Formula, Symmetry, System, Theory, Remark, Result, expt.
cubic barium chloride, #225, "+1.5% [001] uniaxial strain, lateral dimensions fixed", MACE-MPA-0 (machine-learned potential), -, energy relative to the unstrained structure 1.092 meV atom⁻¹; σ_uniaxial (tensile > 0) 0.679 GPa, -
ordered Ga₀.₅In₀.₅Sb, #156, -, PET-MAD-S 1.6 (machine-learned potential), without LO-TO splitting, highest-frequency Γ mode without LO–TO splitting 204 cm-1, -
hcp nickel, -, -, SevenNet-l3i5 (machine-learned potential), -, average volume per atom 11 Å³/atom, Ni (Fm-3m): volume 10.94 Å³/atom (diffraction)
Al₆P₅N, #157, +2.4% (0001) biaxial strain, PET-OMAD-S (machine-learned potential), -, average volume per atom 19 Å³/atom, -
In₂Ga₃AlAs₆, #8, +2% [100] uniaxial strain, PET-OMat-S (machine-learned potential), -, average volume per atom 26 Å³/atom, -
GeSSe, -, ultrathin sheet, revPBE, -, lowest zone-centre optic mode frequency (negative when imaginary) 76.39 cm-1, -
In₂GaAlS₆, #187, 1 GPa, PBEsol, without LO-TO splitting, highest-frequency Γ mode without LO–TO splitting 452 cm-1, -
ReSSe, -, sheet, revPBE, -, density of states within about 0.2 eV of the Fermi energy 0.995 states/eV per atom, -
InGaNSb, #25, -, PBEsol, -, density of states within about 0.2 eV of the Fermi energy 0.291 states/eV per atom; ⟨v_F⟩ 7.401 10⁵ m/s, -
chalcopyrite ZnSnAs2, I-42d, at 3 GPa, r²SCANh, -, computed smallest valence-to-conduction band gap at the same k-point 0.839 eV, ZnSnAs2 (I-42d) at ambient pressure: band gap 0.7 eV
MgSc2Ga2, P4/mbm, "+1.5% biaxial strain in the (001) plane, other dimensions held", PBEsol, -, computed band gap 0.0 eV, -
In₂GaN₃, #8, -, PBE, -, average volume per atom 15 Å³/atom, -
AlIn₄GaTe₃Se₃, -, "ultrathin sheet, -0.75% in-plane biaxial strain", r2SCAN, -, computed smallest valence-to-conduction band gap at the same k-point 2.165 eV, -
cubic potassium antimonide, -, 2 GPa, PBE+D3, without LO-TO splitting, highest-frequency Γ mode without LO–TO splitting 130 cm-1, -
AgBiSeTe, #160, +2.4% (112̄0) biaxial strain, revPBE+D3(BJ), "doubtful: the k-points may have missed a band edge, or a crossing of bands", electron effective mass m* 0.40 m_e, -
ScNbP2Cl2, Pm, -, PBE+D3(BJ), -, lowest zone-centre optic mode frequency (negative when imaginary) 150.6 cm-1, -